How well do first-principles methods describe TbRuAsO (P4/nmm)?

Volume. Calculations give 16.4 Å³/atom with r2SCAN. Measurements give 16.35 Å³/atom (295 K, diffraction).